spinel Na2WO4 by DFT-LDA (remark: of the electrons alone, at long wavelengths) => index of refraction (n) 1.72, Δn 0.000 [lab value: refractive index 1.679 (powder, at 589 nm, grain immersion)]